formula	space group	case	theory	remark	mean atomic volume [Å3/atom]	measured
GeSiO4	P21	pressure: 8 GPa	DFT (PBEsol)	-	12.5	-
CeNiSn	Pnma	-	DFT (PBEsol)	-	20.3	volume 21.77 Å³/atom (diffraction)
AlGaMn6	Cmmm	(001) biaxial strain, ε = +0.8%	DFT (PBEsol)	-	12.1	-
Hf4ZrC2N3	Imm2	-	DFT (PBE)	-	12.1	-
bcc In	-	-	DFT (PBEsol)	-	25.8	In (I4/mmm): volume 25.49 Å³/atom (diffraction)
Ti2HfBa3O9	Cmmm	-2% [100] uniaxial strain	MACE-MPA-0 (machine-learned potential)	-	13.6	-
NbSnSr2O6	Pmm2	-	DFT (PBEsol)	-	13.4	-
SnSiO4	Cmmm	(010) biaxial strain, ε = -0.75%	MACE-MPA-0 (machine-learned potential)	-	10.1	-
YGaBN3	P3m1	-	SevenNet-l3i5 (machine-learned potential)	-	11.9	-
Nb2TaC3	Immm	-	PET-MAD-S 1.6 (machine-learned potential)	-	11.3	-
FeMnAs	P-62m	pressure: 6 GPa	DFT (PBEsol)	-	12.1	FeMnAs (P-62m) at ambient pressure: volume 13.38 Å³/atom (diffraction)
Ti2N	R-3m	-	PET-MAD-S 1.6 (machine-learned potential)	-	12.5	Ti2N (I41/amd): volume 12.58 Å³/atom (diffraction)
NbBiAg2O6	R-3	-	PET-OMat-S (machine-learned potential)	-	13.4	-
Ir3LaSi2	P6/mmm	-	PET-MAD-S 1.6 (machine-learned potential)	-	16.9	-
Co2PtPdO4	C2/m	-	PET-OMat-S (machine-learned potential)	-	10.5	-
Ga2AsBr	R3m	+0.5% biaxial strain in the (0001) plane	DFT-LDA	-	26.2	-
Ga2CS	P3m1	(10-10) biaxial strain, ε = +2.4%	DFT (PBEsol)	doubtful	16.9	-
SiC	P-6m2	-	non-SCC DFTB (tight binding)	-	11.6	SiC (R3m): volume 10.35 Å³/atom (diffraction)
In4Se3S	Cm	(100) biaxial strain, ε = +3%	PBE+D3(BJ)	-	29.5	-
L12 Zn3Ti	-	-	WC	-	14.2	volume 15.20 Å³/atom (diffraction)
Al2ZnSiO6	P-6m2	pressure: 3 GPa	DFT (PBE)	-	10.2	-
RuCaO3	I4/mcm	-	DFT (PBEsol)	doubtful	11.3	RuCaO3 (Pnma): volume 11.29 Å³/atom (diffraction)
Ni3Ru3WTi	Pmm2	-	PET-OMat-S (machine-learned potential)	-	13.1	-
GeTe	F-43m	-	DFT-LDA	-	35.7	GeTe (Fm-3m): volume 27.16 Å³/atom (diffraction)
Ba2ZnB6O12	R-3	-	SevenNet-0 (machine-learned potential)	-	12.0	Ba2ZnB6O12 (P-1): volume 12.31 Å³/atom (diffraction)
Zn2CdMgS4	P3m1	-	r2SCAN meta-GGA	-	21.7	-
GeSi5	I-4m2	pressure: 2 GPa	PET-OMAD-S (machine-learned potential)	-	20.0	-
Al3As2Sb	P3m1	-	r2SCAN+D3(BJ)	-	24.7	-
Ge3SiO8	P2/m	(100) biaxial strain, ε = -1%	DFT (PBE)	-	9.3	-
AgAlB4C4	P2/m	-	DFT (PBE)	-	9.7	-
Lu4ErV2B7	Cmmm	-	DFT (PBE)	-	15.4	-
SrGa2In2	Imm2	-	PET-MAD-S 1.6 (machine-learned potential)	-	25.0	-